Simulation summary

Be2CdZnTe3Se in Cm, (0 1 0) facet, 6.2 Å thick film | HSE06@PBE | electron affinity: 3.6 eV
SrPb3 in Pm-3m | PET-OMAD-S (machine-learned potential) | volume: 30 Å³ per atom [measured: SrPb3 (P4/mmm): volume 30.84 Å³/atom (diffraction)]
Ge2Sb2Se2S3 in Cm | HSEsol (remark: doubtful) | calculated band gap: 0.4 eV
GeSb2Se4 in R3m, Br_Se (next to 3 Ge), 1 in every 16 substituted | rev-vdW-DF2 | lattice constant a: 4.046 Å | lattice constant c: 39.17 Å | mean distance from the doped site to its 3 nearest neighbours: 2.856 Å | change in volume per atom: 1.836 %
WVO4 in Cmmm, (0 1 0) facet, 13.7 Å thick film | DFT-PBE | surface energy: 0.7 J/m²
1T'-MoTe2, Sb_Te (site 3 of 4), 1 in every 16 substituted | PBE+D3(BJ) | substitution energy: 0.6 eV
ScTaO4 in Cmmm, N substituting for O (next to 1 Sc and 2 Ta), under -3% of biaxial strain in the (100) plane ({110} on the underlying tetragonal axes), 1 in 16 | DFT-PBEsol | lattice constant a: 6.646 Å | lattice constant b: 6.752 Å | lattice constant c: 3.019 Å | mean distance from the doped site to its 3 nearest neighbours: 2.013 Å | change in volume per atom: 0.276 %
ZrSnSe4 in P2/m, sheet, 2-layer stack | PBE+D3(BJ) | density of states within about 0.2 eV of the Fermi level: 0.231 states/eV per atom
CoCuSi2, (010) film, roughly 11 angstroms thick, using the ordered phase's crystallographic axes | DFT-PBEsol | calculated band gap: 0.0 eV
ScSbSeTe2, sheet | DFT-PBE (remark: doubtful) | electron affinity: 5.0 eV
ZnSiN2 in R3m, (11-20) surface, 6.2 Å film | PW91 (remark: doubtful: it includes the strain energy of another functional's geometry) | surface energy: 1.2 J/m²
GaAlNP in P3m1, (11-20) facet, 7.0 Å thick film | WC | electron affinity: 4.2 eV
Ga4AlAs4Sb in Cm, (0 1 0) facet, 8.1 Å thick film | DFT-PBEsol | ionization potential: 4.9 eV
TiTaGe2Si2 in C2, (1 0 0) facet, 4.3 Å thick film | DFT-PBEsol | surface energy: 1.6 J/m²
PdPb2 in I4/mcm, (1 0 1) facet, 4.4 Å thick film | DFT-PBEsol | surface energy: 0.6 J/m²
Cs2Pb2I3ClBr2 in Fmmm | DFT-PBEsol (remark: doubtful: the cell and its end members may not have kept one structure) | energy of mixing from CsPbCl2Br and CsPbI2Br in the P4/mmm structure: 5.782 meV/atom